## 15R-ZnS
PET-OMat-S (machine-learned potential) results
atomic volume: 20.2 Å3/atom
lab value: volume = 19.85 Å³/atom (15-layer polytype, diffraction)

## Cd2Zn6S7Se (space group P3m1)
Stillinger-Weber (force field) results
atomic volume: 21.3 Å3/atom